{"compound": "tetragonal CdMgS4Zn2", "space_group": "I-4", "method": "DFT-PBEsol", "hole conductivity effective mass (directional harmonic mean) [mₑ]": 0.414, "Hill shear modulus [GPa]": 24.49, "Young's modulus E in the Hill approximation [GPa]": 65.62, "maximum zone-centre phonon frequency ω_max of the modelled cell [cm^-1]": 343.6, "CdZnS2–MgZnS2 mixing energy (I-42d endmembers as reference) [meV/atom]": -0.457, "Voigt-Reuss-Hill Poisson ratio ν_VRH": 0.340}
{"compound": "S", "space_group": "Cmcm", "method": "optB88-vdW", "average volume per atom [Å^3/atom]": 24, "expt.": "S (Fddd): volume 25.78 Å³/atom (diffraction)"}
{"compound": "ScGaAlN3", "space_group": "P3m1", "system": "-0.75% biaxial strain in the (0001) plane", "method": "DFT-r2SCAN", "strain along the (0001) plane normal [%]": 0.257}
{"compound": "monoclinic AlBr6Lu", "space_group": "C2", "method": "optB88-vdW", "ΔH_f [eV atom⁻¹]": -1.9}
{"compound": "tetragonal Si5Sn", "space_group": "I-4m2", "method": "DFT-HSE06", "calculated band gap E_g [eV]": 0.8}
{"compound": "trigonal CrGa2S4", "space_group": "P-3m1", "system": "(0001)-plane biaxial strain: -0.75%", "method": "r²SCAN+rVV10", "density of states within about 0.2 eV of the Fermi energy [states/eV per atom]": 0.514, "spin polarisation near the Fermi level [%]": 77.12, "largest on-site spin moment [μB]": 3.483, "energy relative to the unstrained structure [meV/atom]": 0.918, "mean in-plane normal stress in the tension-positive convention [GPa]": -0.989}
{"compound": "monoclinic B4C4CdMg", "space_group": "P2/m", "method": "DFT-PBEsol", "average volume per atom [Å^3/atom]": 10}
{"compound": "tetragonal La2Mg", "space_group": "I4/mmm", "method": "DFT-PBEsol", "unit cell dimension a [Å]": 3.914, "cell length c [Å]": 12.27, "crystal density [g/cm^3]": 5.338, "average nearest-neighbor distance [Å]": 3.371}
{"compound": "trigonal Al2Cd2Se5", "space_group": "P-3m1", "system": "at the lattice parameters of Mg2Al2Se5", "method": "rVV10", "remark": "without LO-TO splitting", "highest Γ-point phonon frequency [cm^-1]": 452}
{"compound": "hexagonal Ag4CuIn3", "space_group": "P-6m2", "method": "MS-B86bl", "remark": "doubtful", "density of states within about 0.2 eV of the Fermi energy [states/eV per atom]": 0.378}
{"compound": "Ta4WNb", "space_group": "P4/mmm", "method": "DFT-r2SCAN", "phonon-limited in-plane resistivity ρ_ab at 300 K [μΩ·cm]": 13.09, "ρ_c (phonon-limited, 300 K) [μΩ·cm]": 25.59, "e-ph coupling constant": 0.774, "average distance an electron travels between collisions at 300 K [nm]": 4.210}
{"compound": "Sr2MgAl", "space_group": "R3m", "system": "on the lattice of Sr2MgZn", "method": "DFT-r2SCAN", "average nearest-neighbor distance [Å]": 3.101, "average distance from the Al site to its 3 nearest neighbors [Å]": 2.729}
{"compound": "orthorhombic BaMg2O3", "space_group": "Immm", "method": "DFT-r2SCAN", "remark": "without LO-TO splitting", "highest Γ-point phonon frequency [cm^-1]": 532}
{"compound": "MgZn2S2Se", "space_group": "I-4m2", "system": "+0.75% shear strain between [110] and [001]", "method": "DFT-PBEsol", "calculated lowest direct bandgap [eV]": 1.927}
{"compound": "tetragonal GeSiTa2Zr2", "space_group": "P4mm", "method": "PET-MAD-S 1.6 (machine-learned potential)", "lowest ω_opt(Γ) (< 0 if imaginary) [cm^-1]": 69.70}
{"compound": "rhombohedral AuLaO2", "space_group": "R-3m", "method": "OFR2", "calculated lowest direct bandgap [eV]": 2.660}